{"formula": "rhombohedral AuPd", "sg": "R3̄m", "xc": "DFT-PBEsol", "volume [Å^3/atom]": 15.9}
{"formula": "PbZnCdSn2S5", "sg": "I4mm", "xc": "DFT-PBE", "volume [Å^3/atom]": 23.4}
{"formula": "2H-tungsten(IV) selenide", "experiment": "volume = 20.26 Å³/atom (diffraction)", "xc": "GFN1-xTB (tight binding)", "volume [Å^3/atom]": 18.8}
{"formula": "NiAs-type molybdenum mononitride", "case": "[0001] axis strained uniaxially by -4.5%", "experiment": "unstrained MoN (P63mc): volume = 10.01 Å³/atom (diffraction)", "xc": "DFT-PBE", "volume [Å^3/atom]": 9.9}
{"formula": "trigonal ordered MgS₀.₅Te₀.₅", "sg": "P3m1", "case": "+1.2% equibiaxial strain in (112̄0)", "xc": "DFT-PBE", "volume [Å^3/atom]": 28.7}
{"formula": "monoclinic ordered Na₀.₅Li₀.₅Sn₂As₂", "sg": "P2/m", "case": "+1.6% equibiaxial strain in (001)", "xc": "PET-OMAD-S (machine-learned potential)", "volume [Å^3/atom]": 24.7}
{"formula": "rhombohedral C₂MoV", "sg": "R3̄m", "case": "under an applied pressure of 9 GPa", "xc": "DFT-PBEsol", "volume [Å^3/atom]": 9.2}
{"formula": "Pb5STe4", "sg": "I4/mmm", "case": "at 1 GPa", "xc": "PET-OMat-S (machine-learned potential)", "volume [Å^3/atom]": 33.1}
{"formula": "monoclinic ordered Cd₀.₃₇₅Zn₀.₆₂₅S₀.₆₂₅Se₀.₃₇₅", "sg": "Cm", "case": "[010] axis strained uniaxially by +1.6%", "xc": "DFT-PBE", "volume [Å^3/atom]": 23.7}
{"formula": "orthorhombic BiO₂Se₂Ta", "sg": "Cmmm", "xc": "DFT-PBE", "volume [Å^3/atom]": 20.5}
{"formula": "orthorhombic NbReS₈W₂", "sg": "Pmm2", "case": "[001] axis strained uniaxially by +1.6%", "xc": "GFN1-xTB (tight binding)", "remark": "doubtful: it relaxed to a cell whose proportions differ from the given one's by over 8%", "volume [Å^3/atom]": 16.7}
{"formula": "orthorhombic IrO₅W", "sg": "Amm2", "xc": "vdW-DF", "volume [Å^3/atom]": 13.7}
{"formula": "SnGeSeTe", "sg": "R3m", "xc": "DFT (LDA)", "volume [Å^3/atom]": 26.0}
{"formula": "rhombohedral AgNi", "sg": "R3̄m", "case": "+1% equibiaxial strain in (112̄0)", "xc": "DFT-PBE", "volume [Å^3/atom]": 14.5}
{"formula": "rhombohedral LiNbSe₃", "sg": "R3̄c", "case": "under an applied pressure of 1 GPa", "xc": "PET-MAD-S 1.6 (machine-learned potential)", "volume [Å^3/atom]": 22.2}
{"formula": "monoclinic Ag₇AuInSn", "sg": "Pm", "xc": "SevenNet-0 (machine-learned potential)", "volume [Å^3/atom]": 19.5}
{"formula": "trigonal O₈Si₃Ti", "sg": "P3", "case": "under an applied pressure of 1.5 GPa", "xc": "PET-OMat-S (machine-learned potential)", "volume [Å^3/atom]": 17.0}
{"formula": "trigonal N₈Nb₄Ta₃Zr", "sg": "P3m1", "case": "under an applied pressure of 6 GPa", "xc": "DFT-r2SCAN", "volume [Å^3/atom]": 10.6}
{"formula": "wurtzite cadmium(II) telluride", "case": "+1.6% equibiaxial strain in (0001)", "experiment": "unstrained CdTe (F-43m): volume = 34.01 Å³/atom (diffraction)", "xc": "r2SCAN+rVV10", "volume [Å^3/atom]": 35.4}
{"formula": "rhombohedral AgNaNb₂O₆", "sg": "R3", "xc": "MACE-MPA-0 (machine-learned potential)", "volume [Å^3/atom]": 12.7}
{"formula": "tetragonal AlCuPt₂", "sg": "P4/mmm", "case": "[110] axis strained uniaxially by +1.5%", "xc": "DFT-PBEsol", "volume [Å^3/atom]": 13.7}
{"formula": "monoclinic scandium orthoaluminate", "sg": "Cm", "experiment": "ScAlO3 (Pnma): volume = 9.30 Å³/atom (diffraction)", "xc": "DFT-PBEsol", "volume [Å^3/atom]": 11.1}
{"formula": "β-disodium disulfide", "sg": "P6₃/mmc", "case": "+3% equibiaxial strain in (0001)", "experiment": "unstrained NaS (R-3m): volume = 26.23 Å³/atom (diffraction)", "xc": "DFT-r2SCAN", "volume [Å^3/atom]": 22.8}
{"formula": "trigonal Si₂Sn", "sg": "P3m1", "case": "-3.6% equibiaxial strain in (0001)", "xc": "GFN1-xTB (tight binding)", "volume [Å^3/atom]": 24.2}
{"formula": "NbCu", "sg": "P4/mmm", "xc": "DFT-r2SCAN", "volume [Å^3/atom]": 14.8}
{"formula": "zinc-blende aluminum monophosphide", "sg": "F4̄3m", "xc": "PBE+D3", "volume [Å^3/atom]": 20.5}
{"formula": "hcp Fe", "sg": "P63/mmc", "experiment": "Fe (Im-3m): volume = 11.64 Å³/atom (10 K, diffraction)", "xc": "CHGNet 0.3.0 (machine-learned potential)", "volume [Å^3/atom]": 10.2}
{"formula": "Sn2HfGeSi2N8", "sg": "Cm", "case": "+0.8% uniaxial strain along [001]", "xc": "DFT-PBEsol", "volume [Å^3/atom]": 11.1}
{"formula": "orthorhombic dipotassium tritelluride", "sg": "Pnma", "experiment": "volume = 37.70 Å³/atom (diffraction)", "xc": "DFT-PBEsol", "volume [Å^3/atom]": 36.1}
{"formula": "orthorhombic ordered Ga₀.₂₅Al₀.₇₅Sb₀.₅As₀.₅", "sg": "Amm2", "xc": "DFT-PBE", "volume [Å^3/atom]": 26.7}
{"formula": "cubic AgSe", "sg": "Fm3̄m", "xc": "DFT (LDA)", "volume [Å^3/atom]": 19.2}
{"formula": "wurtzite indium mononitride", "experiment": "volume = 15.39 Å³/atom (diffraction)", "xc": "DFT (LDA)", "volume [Å^3/atom]": 15.0}